Formula & Symmetry & System & Functional & Remark & Result & measured \\
\hline
tetragonal Bi$_{4}$ScZr$_{3}$Cd$_{4}$ & I$\bar{4}$2m & - & r2SCAN & - & electronic DOS in a window of about ±0.4 eV centered on the Fermi energy 0.517 states/eV per atom; ΔE$_{mix}$ vs. P4/nmm CdScBi and P4/nmm CdZrBi 17.77 meV per atom & - \\
triclinic Mo$_{3}$W$_{5}$Ta & P$\bar{1}$ & Hf-on-Ta substitution (Hf$_{\mathrm{Ta}}$), 1-in-4 replacement & PBEsol & - & electronic DOS in a window of about ±0.4 eV centered on the Fermi energy 0.449 states/eV per atom & - \\
AlB2-type niobium diboride & P6/mmm & Ga-on-Nb substitution (Ga$_{\mathrm{Nb}}$), 6.25% Ga substitution & HSE06 & - & electronic DOS in a window of about ±0.4 eV centered on the Fermi energy 0.287 states/eV per atom & - \\
tetragonal Al$_{2}$Pt$_{9}$Mg & P4/mmm & Si-on-Al substitution (Si$_{\mathrm{Al}}$), 1-in-8 replacement & PBEsol & - & electronic DOS in a window of about ±0.4 eV centered on the Fermi energy 0.622 states/eV per atom & - \\
rhombohedral SnIn$_{6}$Ag$_{12}$ & R$\bar{3}$ & neutral In antisite on the Ag site (In$_{\mathrm{Ag}}$) (10-fold site), 38-atom host supercell & HISS & - & electronic DOS in a window of about ±0.4 eV centered on the Fermi energy 0.230 states/eV per atom & - \\
trigonal molybdenum mononitride & P31c & Na-on-Mo substitution (Na$_{\mathrm{Mo}}$) (site 1 of 2), 1-in-16 replacement & PBEsol & - & electronic DOS in a window of about ±0.4 eV centered on the Fermi energy 0.430 states/eV per atom & - \\
triclinic Cu$_{4}$Pt$_{7}$ & P$\bar{1}$ & neutral Cu antisite on the Pt site (Cu$_{\mathrm{Pt}}$) (site 2 of 4), 33-atom host supercell & r2SCAN & - & electronic DOS in a window of about ±0.4 eV centered on the Fermi energy 0.810 states/eV per atom & - \\
ZrTl2Ga & Fmmm & - & vdW-DF3-opt2 & - & electronic DOS in a window of about ±0.4 eV centered on the Fermi energy 0.390 states/eV per atom & - \\
Y2Cu2Te & P-6m2 & Mn substituting for Cu (site 2 of 2), 25% Mn & TASK & - & electronic DOS in a window of about ±0.4 eV centered on the Fermi energy 0.489 states/eV per atom; spin polarization ratio near the Fermi energy -11.85 %; largest single-site spin moment (m$_{max}$) 3.983 μB & - \\
tetragonal Cu$_{2}$AuPd$_{5}$ & I4/mmm & - & HSE06 & - & electronic DOS in a window of about ±0.4 eV centered on the Fermi energy 0.551 states/eV per atom & - \\
L12 GaFe$_{3}$ & - & - & PBEsol & - & electronic DOS in a window of about ±0.4 eV centered on the Fermi energy 0.699 states/eV per atom; spin polarization ratio near the Fermi energy -14.52 %; largest single-site spin moment (m$_{max}$) 2.307 μB & GaFe3 (Fm-3m): ordered moment 1.5 μB (for Fe, 298 K, site A) \\
tetragonal Rh$_{3}$FeSc$_{4}$ & I4/mmm & neutral Sc antisite on the Rh site (Sc$_{\mathrm{Rh}}$) (site 2 of 2), 32-atom host supercell & r2SCAN+SOC & doubtful: the average over energy may be far from the value at the Fermi level itself, and can even change the other way & electronic DOS in a window of about ±0.4 eV centered on the Fermi energy 0.404 states/eV per atom & - \\
tetragonal Cu$_{3}$AuCa$_{2}$Ge$_{4}$ & P$\bar{4}$m2 & In-on-Au substitution (In$_{\mathrm{Au}}$), 1-in-4 replacement & SG4 & - & electronic DOS in a window of about ±0.4 eV centered on the Fermi energy 0.369 states/eV per atom & - \\
HfNb7Al2C6 & P3m1 & - & PBEsol & - & electronic DOS in a window of about ±0.4 eV centered on the Fermi energy 0.243 states/eV per atom & - \\
MoRu2Ni & P4/mmm & neutral Mo-on-Ni antisite, 32-atom cell & HSEsol & - & electronic DOS in a window of about ±0.4 eV centered on the Fermi energy 0.508 states/eV per atom & - \\
tetragonal TaSiC$_{2}$ & P$\bar{4}$m2 & neutral C antisite on the Si site (C$_{\mathrm{Si}}$), 32-atom host supercell & r2SCAN-L & - & electronic DOS in a window of about ±0.4 eV centered on the Fermi energy 0.267 states/eV per atom & - \\
tetragonal Ga$_{2}$NiRh$_{4}$Y & P4/mmm & neutral vacancy on the Rh sublattice (V$_{\mathrm{Rh}}$), 32-atom host supercell & r2SCAN & - & electronic DOS in a window of about ±0.4 eV centered on the Fermi energy 0.442 states/eV per atom; spin polarization ratio near the Fermi energy -31.71 %; net spin magnetization integrated over the cell 5.656 μB; largest single-site spin moment (m$_{max}$) 0.981 μB & - \\
hexagonal Sn$_{2}$IrZr$_{6}$ & P$\bar{6}$2m & Pb-on-Sn substitution (Pb$_{\mathrm{Sn}}$), 1-in-6 replacement & HSE06 & - & electronic DOS in a window of about ±0.4 eV centered on the Fermi energy 0.725 states/eV per atom & - \\
trigonal ordered PtS$_{0.5}$Se$_{1.25}$Te$_{0.25}$ & P3m1 & neutral vacancy on the S sublattice (V$_{\mathrm{S}}$) (site 1 of 2), 36-atom host supercell & GFN1-xTB (tight binding) & - & electronic DOS in a window of about ±0.4 eV centered on the Fermi energy 0.345 states/eV per atom & - \\
Hf6InN & R-3 & neutral N vacancy, 32-atom cell & r2SCAN & - & electronic DOS in a window of about ±0.4 eV centered on the Fermi energy 0.772 states/eV per atom & - \\
monoclinic Pd$_{5}$NiC$_{2}$ & C2 & - & BEEF-vdW & - & electronic DOS in a window of about ±0.4 eV centered on the Fermi energy 0.435 states/eV per atom & - \\
triclinic Au$_{4}$Ni$_{4}$YLa$_{5}$ & P$\bar{1}$ & - & PBEsol & - & electronic DOS in a window of about ±0.4 eV centered on the Fermi energy 0.730 states/eV per atom; ΔE$_{mix}$ vs. C2/m La$_{3}$Ni$_{2}$Au$_{2}$ and C2/m Y$_{3}$Ni$_{2}$Au$_{2}$ 8.647 meV per atom & - \\
ZrNbSi2As2 & P4mm & Ti substituting for Zr, 1 in 4 & HSEsol & - & electronic DOS in a window of about ±0.4 eV centered on the Fermi energy 0.220 states/eV per atom & - \\
fcc iron & Fm$\bar{3}$m & - & AM05 & - & electronic DOS in a window of about ±0.4 eV centered on the Fermi energy 1.274 states/eV per atom; spin polarization ratio near the Fermi energy -52.04 %; largest single-site spin moment (m$_{max}$) 2.624 μB & ordered moment 0.7 μB (γ, for Fe, neutron diffraction) \\
tetragonal CuPt$_{3}$Sc$_{2}$Si$_{4}$ & P$\bar{4}$m2 & neutral Si self-interstitial (Si$_{\mathrm{i}}$), 40-atom host supercell & PBEsol & - & electronic DOS in a window of about ±0.4 eV centered on the Fermi energy 0.353 states/eV per atom & - \\
monoclinic MoNb$_{11}$ & C2/m & - & HSE03 & - & electronic DOS in a window of about ±0.4 eV centered on the Fermi energy 1.202 states/eV per atom & - \\
Fe5Ge3 & Im-3m & - & PBEsol & - & electronic DOS in a window of about ±0.4 eV centered on the Fermi energy 0.766 states/eV per atom; spin polarization ratio near the Fermi energy 23.29 %; largest single-site spin moment (m$_{max}$) 2.528 μB; magnetocrystalline anisotropy energy E$_{MCA}$ (positive favors an easy axis) 0.000 meV per atom; magnetocrystalline anisotropy energy density (positive for an easy axis) 0.000 MJ/m³; orbital part of the moment on the most strongly magnetic element -0.001 μB & Fe5Ge3 (B8_2, P63/mmc): ordered moment 1.9 μB (for Fe, 0 K, 2d site); Fe5Ge3 (hexagonal, P63/mmc): magnetic anisotropy constant -0.5 MJ/m³ (298 K, K1) \\
trigonal WNbS$_{3}$Se & P3m1 & Bi-on-S substitution (Bi$_{\mathrm{S}}$) (site 2 of 6), 1-in-24 replacement & GFN1-xTB (tight binding) & doubtful: it relaxed to a cell whose proportions differ from the given one's by over 8% & electronic DOS in a window of about ±0.4 eV centered on the Fermi energy 0.556 states/eV per atom & - \\
tetragonal Zn$_{3}$AuIr$_{2}$ & P4/mmm & - & PBEsol & - & electronic DOS in a window of about ±0.4 eV centered on the Fermi energy 0.367 states/eV per atom & - \\
h-ditungsten trinitride & - & C-on-N substitution (C$_{\mathrm{N}}$) (3-fold site), 1-in-24 replacement & r2SCAN & - & electronic DOS in a window of about ±0.4 eV centered on the Fermi energy 0.355 states/eV per atom & - \\
tetragonal Mn$_{2}$YGe$_{2}$ & I4/mmm & - & SCAN & - & electronic DOS in a window of about ±0.4 eV centered on the Fermi energy 0.535 states/eV per atom; spin polarization ratio near the Fermi energy -43.88 %; largest single-site spin moment (m$_{max}$) 3.732 μB & ordered moment 2.23 μB (for Mn, 2 K, neutron powder diffraction) \\
orthorhombic BiNbTi$_{6}$ & Amm2 & neutral He interstitial (He$_{\mathrm{i}}$), 32-atom host supercell & OFR2 & - & electronic DOS in a window of about ±0.4 eV centered on the Fermi energy 1.173 states/eV per atom & - \\